Computed values

| Compound | Symmetry | Method | Result | measured |
|---|---|---|---|---|
| EuPb2S3 | P-3m1 | r2SCAN+rVV10 | electrons per atom (filled shells, Pb 6s) 1.9; band centre from the Fermi level (filled shells, Pb 6s) -8.51 eV; electrons per atom (filled shells, Pb 6p) 1.5; electrons per atom (filled shells, Eu 5d) 1.4; electrons per atom (filled shells, Eu 4f) 6.9; band centre from the Fermi level (filled shells, Eu 4f) -0.21 eV | - |
| Pt4CrSr2Ge3 | P-4m2 | DFT-r2SCAN | states at Fermi level with spin-orbit coupling 0.48 per eV per atom | - |
| Pt2MgGe | Cmcm | DFT-r2SCAN | width of hyperbolic range 0.00 eV; mean interband ε2 from 800 to 2500 nm 29 | - |
| TiCrLaCaO6 | Pc | DFT-HSE06 | theoretical band gap 3.61 eV | - |
| ThOsSi3 | I4mm | DFT-r2SCAN | bulk modulus 141 GPa | - |
| cubic Laves phase Mo2Zr | - | DFT-r2SCAN | shear modulus 60.5 GPa; Young's modulus 164 GPa; Poisson ratio 0.36; density 8.58 g/cm³; hydrostatic bulk modulus 196 GPa; universal anisotropy index 0.07 | shear modulus = 66.1 GPa (longitudinal and transverse sound velocities), density = 8605 kg/m³ (C15 Laves, polycrystal, X-ray density), bulk modulus = 200.4 GPa (longitudinal and transverse sound velocities) |
| NbS2Cl2 | C2/m | r2SCAN+rVV10 | electrons per atom (filled shells, Nb 4d) 3.9; electrons per atom (filled shells, S 3p) 4.1; band centre from the valence band top (filled shells, S 3p) -4.10 eV; electrons per atom (filled shells, Cl 3p) 5.4; band centre from the valence band top (filled shells, Cl 3p) -3.50 eV | - |
| Eu3TiO6 | Cmc21 | DFT-r2SCAN | net moment 1.90 μB per atom | - |
| FrK2As | Fm-3m | DFT-HSE06 | theoretical band gap 1.29 eV | - |
| NpMnSe3 | Cmcm | DFT-r2SCAN | net moment 1.60 μB per atom | - |
| AlGaCu2Ca | Imm2 | DFT-r2SCAN | interband ε2 (3 eV) 8.9; interband ε2 (5 eV) 5.7 | - |
| Pa3Eu4O12 | P1 | DFT-r2SCAN | magnetisation 1.07 T; spin polarisation at Fermi level 100 % | - |
| InAgCuZr | F-43m | DFT-r2SCAN | permittivity at 633 nm (ε1) 0.93; permittivity at 633 nm (ε2) 15 | - |
| Pt7Pd4Sb | C2/m | DFT-r2SCAN | volume 15.5 Å³ per atom | - |
| K4SiS4 | P4_2/nmc | r2SCAN+rVV10 | electron mass (in the ab plane) 0.40 m_e; electron mass (along c) 0.46 m_e | - |
| Ir5V4Ti | Pmma | DFT-r2SCAN | magnetisation 0.060 T; spin polarisation at Fermi level 15 % | - |